Calculated properties

At the HSE06 hybrid DFT level, a neutral Ti vacancy in Zr2TiSiO8 in Cmm2 (48-atom cell) shows a calculated largest eigenvalue gap in the neighborhood of the Fermi level of 1.698 eV, a calculated E_LUMO − E_HOMO of 1.698 eV, a total spin magnetic moment of the cell of 4 Bohr magnetons and a largest local magnetic moment (spin contribution) of 0.749 Bohr magnetons.
At the GGA-PBEsol level, a neutral H interstitial (H_i) in FrYPo2 in P63/mmc, no. 194 (32-atom cell) (remark: doubtful: the moment doesn't fit the electron count, so bands are partly filled on this k-mesh) shows a calculated largest eigenvalue gap in the neighborhood of the Fermi level of 0.554 eV and a calculated E_LUMO − E_HOMO of 0.000 eV.
According to r2SCAN+D3(BJ), a N-on-S substitution (NS) (site 3 of 3) in Ca6S5 in C2/m, no. 12 (1 in 15) has a calculated largest eigenvalue gap in the neighborhood of the Fermi level of 0.928 eV and a calculated E_LUMO − E_HOMO of 0.000 eV.
When undoped LaZnPO (P4/nmm) is measured, the band gap is 1.5 eV (approximate). According to RS-DDH, a Mg-on-Zn substitution (MgZn) in LaZnPO in R-3m, no. 166 (1 in 8) has a calculated largest eigenvalue gap in the neighborhood of the Fermi level of 2.088 eV and a calculated E_LUMO − E_HOMO of 2.088 eV.
According to HSE06 hybrid DFT, a neutral K-on-Na antisite (KNa) in KNaLi2S2 in P4mm, no. 99 (24-atom cell) has a calculated largest eigenvalue gap in the neighborhood of the Fermi level of 3.864 eV and a calculated E_LUMO − E_HOMO of 3.864 eV.
At the r2SCAN meta-GGA level, a Ga-on-In substitution (GaIn) (site 1 of 2) in KInCl3 in R3, no. 146 (1 in 8) shows a calculated largest eigenvalue gap in the neighborhood of the Fermi level of 2.355 eV and a calculated E_LUMO − E_HOMO of 2.355 eV.
According to evGW@r2SCAN, a neutral Ga-on-Al antisite (site 2 of 2) in InGaAl2Sb4 in Amm2 (32-atom cell) has a calculated largest eigenvalue gap in the neighborhood of the Fermi level of 1.192 eV and a calculated E_LUMO − E_HOMO of 1.192 eV.
At the DFT-LDA level, Mo4Se3Te5 in Pm, no. 6 shows a calculated largest eigenvalue gap in the neighborhood of the Fermi level of 0.762 eV and a calculated E_LUMO − E_HOMO of 0.762 eV.
At the HSE06 hybrid DFT level, an As-on-Te substitution (AsTe) (site 1 of 3) in Cd2Hg2STe3 in Pmm2, no. 25 (1 in 12) shows a calculated largest eigenvalue gap in the neighborhood of the Fermi level of 0.470 eV and a calculated E_LUMO − E_HOMO of 0.000 eV.
According to r2SCAN meta-GGA, N substituting for S in Cs4SSe in R-3m (1 in 4) has a calculated largest eigenvalue gap in the neighborhood of the Fermi level of 1.108 eV and a calculated E_LUMO − E_HOMO of 1.108 eV.
According to HSE06 hybrid DFT, a neutral Ga-on-In antisite (GaIn) (next to 2 P and 2 Sb) in In2Ga3P2Sb3 in Cm, no. 8 (30-atom cell) has a calculated largest eigenvalue gap in the neighborhood of the Fermi level of 0.519 eV and a calculated E_LUMO − E_HOMO of 0.519 eV.
At the HISS level, Mg3Zn4Se7 in R3m, no. 160 shows a calculated largest eigenvalue gap in the neighborhood of the Fermi level of 3.040 eV and a calculated E_LUMO − E_HOMO of 3.040 eV.
At the rev-vdW-DF2 level, a Ge-on-As substitution (GeAs) in Sr2YAsO6 in R-3, no. 148 (1 in 4) shows a calculated largest eigenvalue gap in the neighborhood of the Fermi level of 3.720 eV and a calculated E_LUMO − E_HOMO of 0.000 eV.
Experimentally, Bi2Se3 (trigonal layered, R-3m) has a band gap of 0.2 eV (optical measurement). At the HSE06 hybrid DFT level, Bi2Se3 in R-3c, no. 167 shows a calculated largest eigenvalue gap in the neighborhood of the Fermi level of 1.210 eV and a calculated E_LUMO − E_HOMO of 1.210 eV.
According to WC, Cl substituting for F (next to 6 K) in FrK2F3 in P-3m1 (8.33% Cl) has a calculated largest eigenvalue gap in the neighborhood of the Fermi level of 4.908 eV and a calculated E_LUMO − E_HOMO of 4.908 eV.
According to DSH, InGaAl2N4 in P3m1, no. 156 has a calculated largest eigenvalue gap in the neighborhood of the Fermi level of 2.644 eV and a calculated E_LUMO − E_HOMO of 2.644 eV.
According to r2SCAN meta-GGA, I substituting for Se (site 3 of 4) in a sheet of PtSSe (1 in 12) has a calculated largest eigenvalue gap in the neighborhood of the Fermi level of 1.282 eV and a calculated E_LUMO − E_HOMO of 0.000 eV.
According to DFT-LDA, a neutral S-on-Hg antisite (SHg) in Cd4Hg2S5Te in C222, no. 21 (24-atom cell) has a calculated largest eigenvalue gap in the neighborhood of the Fermi level of 0.471 eV and a calculated E_LUMO − E_HOMO of 0.471 eV.
At the r2SCAN meta-GGA level, a neutral La-on-Tl antisite (LaTl) (site 1 of 2) in RbLaTl2I6 in R3, no. 146 (30-atom cell) shows a calculated largest eigenvalue gap in the neighborhood of the Fermi level of 2.559 eV and a calculated E_LUMO − E_HOMO of 0.142 eV.
At the HSEsol level, a neutral Ba vacancy in Cs2BaI4 in C2/m (28-atom cell) shows a calculated largest eigenvalue gap in the neighborhood of the Fermi level of 2.323 eV and a calculated E_LUMO − E_HOMO of 1.829 eV.
According to GGA-PBEsol, a neutral Cu-on-Ge antisite (CuGe) in CuGeF6 in P-1, no. 2 (32-atom cell) (remark: doubtful) has a calculated largest eigenvalue gap in the neighborhood of the Fermi level of 2.798 eV and a calculated E_LUMO − E_HOMO of 0.000 eV.
At the GGA-PBEsol level, a neutral Se vacancy (VSe) in a sheet of BSe (36-atom cell) (remark: doubtful) shows a calculated largest eigenvalue gap in the neighborhood of the Fermi level of 0.649 eV.
According to DD-RSH-CAM, an In-on-vanadium substitution (In_V) in cubic HfV2O7 in Pa-3, no. 205 (1 in 8) (remark: doubtful) has a calculated largest eigenvalue gap in the neighborhood of the Fermi level of 2.774 eV and a calculated E_LUMO − E_HOMO of 2.774 eV.
In the lab, undoped CuInTe2 (I-42d) shows a band gap of 1.06 eV. At the HISS+SOC level, an Al-on-In substitution (AlIn) in CuInTe2 in I-42d, no. 122 (1 in 8) shows a calculated largest eigenvalue gap in the neighborhood of the Fermi level of 1.337 eV and a calculated E_LUMO − E_HOMO of 1.337 eV.